First-principles data

According to r²SCAN+rVV10, CdHgC₂S₆ (space group R3̄) has an average volume per atom of 20 Å³/atom. At the GGA-PBE level, cubic TiO₂ (space group Fm3̄m) shows an average volume per atom of 9 Å³/atom. In experiments on TiO2 (P42/mnm), the volume is 10.39 Å³/atom (diffraction). According to DFT-LDA, SrCo₂P₂ (space group I4/mmm) ([001] axis strained uniaxially by -0.8%) has a magnetic moment per atom of 0.1 μ_B/atom. At the PBE+U level, Gd2WBC (space group P42/mnm) shows a largest atomic spin magnetic moment of 6.930 μ_B. According to r²SCAN, BaHfN₂ (space group R3m) (+2.4% equibiaxial strain in (0001)) has an average volume per atom of 21 Å³/atom. At the r²SCAN+rVV10 level, Zr₃VC₄ (space group Pm3̄m) (+2% equibiaxial strain in (110)) shows an electronic DOS in a window of about ±0.2 eV centered on the Fermi energy of 0.334 states/eV per atom. At the DFT-LDA level, PbCdSSe (space group P3m1) (at the lattice parameters of PbZnSSe) shows a calculated band gap of 0.2 eV. According to GGA-PBEsol, B₂NP (space group P3m1) has an elastic tensor component C44 of 167.7 GPa.